- monoclinic Cd1 Hg1 Te4 Zn2 in Cm, #8, gallium dopant on a mercury site (Ga_Hg), 1/4 substitution: HSE06 substitution energy 0.60 eV
- orthorhombic B2 Be1 C2 in Pmmn, #59, neutral boron-on-carbon antisite defect (B_C) (site 1 of 3), supercell size: 40 atoms, reference: pure elements: r2SCAN defect formation energy 2.59 eV
- monoclinic Co2 Fe2 Ni1 Pd3 in P2/m, #10: BEEF-vdW density of states within about 0.4 eV of the Fermi level 0.924 states/eV per atom, spin polarisation near the Fermi level -69.91 %, largest spin moment on one atom 2.890 μB
- C1 Ge2 Mo2 Y2, slab model of the (100) surface, around 9 Å in thickness, indices relative to the ordered structure's axes, outermost Mo exchanged for Nb: PBEsol computed band gap 0.00 eV
- orthorhombic Al3 Co2 Ir1 Rh3 Ti3 in Imm2, #44: HSE06 computed band gap 0.00 eV
- monoclinic As6 Ga7 In1 P2 in Cm, #8, antimony dopant on an arsenic site (Sb_As) (site 3 of 6), 1/12 substitution: optB88-vdW (remark: doubtful: it includes the strain energy of another functional's geometry) substitution energy 0.53 eV
- LaTiGe3 in P63/mmc, neutral B interstitial, 30-atom cell: PBEsol density of states within about 0.4 eV of the Fermi level 0.405 states/eV per atom
- tetragonal Sn1 Ta3 in P4/mmm, #123: HSE06 density of states within about 0.4 eV of the Fermi level 0.565 states/eV per atom
- orthorhombic Al6 Co5 Pt1 in Cmmm, #65: LDA density of states within about 0.4 eV of the Fermi level 0.568 states/eV per atom, spin polarisation near the Fermi level 7.27 %, largest spin moment on one atom 0.174 μB
- orthorhombic As1 Ga5 P2 Sb2 in Imm2, #44: HSE06 energy of formation -0.34 eV per atom
- Mo2Al in P-3m1: LDA (remark: doubtful: it includes the strain energy of another functional's geometry) energy of formation -0.14 eV per atom
- rhombohedral Ga1 In1 O4 Zn1 in R3m, #160, rhodium dopant on an indium site (Rh_In), 1/4 substitution: HSE06 computed widest gap near the Fermi level 2.643 eV, computed gap between filled and empty levels 2.643 eV [measured: undoped Ga1 In1 O4 Zn1 (R-3m): band gap 3.27 eV (powder, optical gap)]
- U3O8 in P-62m: r2SCAN net moment 0.18 μB per atom
- monoclinic In3 N1 P1 Sb1 in Cm, #8, neutral vacancy on the antimony sublattice (V_Sb) (site 1 of 2), 36 atoms/cell: BEEF-vdW density of states within about 0.4 eV of the Fermi level 0.117 states/eV per atom
- monoclinic Ag5 Ca6 Ir1 in C2/m, #12, palladium dopant on a silver site (Pd_Ag) (next to 8 Ca), 1/15 substitution: HSE06 density of states within about 0.4 eV of the Fermi level 0.424 states/eV per atom
- orthorhombic Cr3 Ta13 in Amm2, #38, neutral vacancy on the tantalum sublattice (V_Ta) (site 3 of 7), 32-atom simulation cell, Ta-rich chemical potentials: PET-MAD-S 1.6 (machine-learned potential) defect formation energy 3.44 eV
- monoclinic AlNbO4, iridium dopant on a niobium site (Ir_Nb), 16.7% Ir substitution: r2SCAN (remark: doubtful: differences from other cells or methods may come from unequal k-meshes, smearings or other settings) largest spin moment on one atom 0.812 μB
- Ni1 Si1, slab model of the (001) surface, approximately 8 Å thick, with Pt on the outermost Ni sites: r2SCAN density of states within about 0.2 eV of the Fermi level 0.352 states/eV per atom
- orthorhombic Cu2 Se3 Si1 in Imm2, #44, arsenic dopant on a selenium site (As_Se) (next to 3 Cu and 1 Si), 1/15 substitution: PET-OMat-S (machine-learned potential) substitution energy 0.98 eV
- Rb2PtBr2I4 in I4/mmm, S substituting for Br, 1 in 8: r2SCAN net spin moment of the cell 1 μB, largest spin moment on one atom 0.548 μB
- Mo4Al3 in I4/mmm, neutral Al vacancy (next to 4 Al and 10 Mo), 35-atom cell, Al-rich: r2SCAN-L (remark: doubtful: it includes the strain energy of another functional's geometry) defect formation energy 3.19 eV
- rhombohedral At2 Cd1 in R-3m, #166: TASK computed band gap 2.84 eV
- Ag1 Cu3, slab model of the (110) surface, t_film ≈ 8 Å, surface ∥ parent {100}_cubic, outermost Ag → In: SOGGA density of states within about 0.2 eV of the Fermi level 0.374 states/eV per atom
- zincblende BePo (110), 6.2 Å thin film: r2SCAN ionization potential 5.13 eV
- trigonal Hf1 Mo1 N1 in P3m1, #156, neutral vacancy on the hafnium sublattice (V_Hf), supercell size: 27 atoms, reference: pure elements: PET-OMAD-S (machine-learned potential) defect formation energy 2.94 eV
- In4Sn in P4/nbm, (101) surface, 9.2 Å film: LDA (remark: doubtful: it includes the strain energy of another functional's geometry) surface energy 0.49 J/m²
- tetragonal Mo2 Si10 Ta1 W2 in I4/mmm, #139: PBEsol bulk modulus 219 GPa
- orthorhombic Ba4 I2 Se1 Te1 in Cmmm, #65: PET-OMAD-S (machine-learned potential) volume 38.6 Å³ per atom
- Pd2AsTe in P21/c, (010) surface, 9.7 Å film: HSE12s density of states within about 0.2 eV of the Fermi level 0.427 states/eV per atom
- CoPtSe4, sheet: HSE06 work function 6.14 eV
- orthorhombic Cu1 Ga1 Zr1 (010) in Pnma, #62, 4.1 Å thin film: HSE06 density of states within about 0.2 eV of the Fermi level 0.601 states/eV per atom
- monoclinic Hg2 S3 Se1 Zn2 in Pm, #6, tellurium dopant on a sulfur site (Te_S) (site 2 of 3), 1/12 substitution: r2SCAN-L computed widest gap near the Fermi level 0.515 eV, computed gap between filled and empty levels 0.515 eV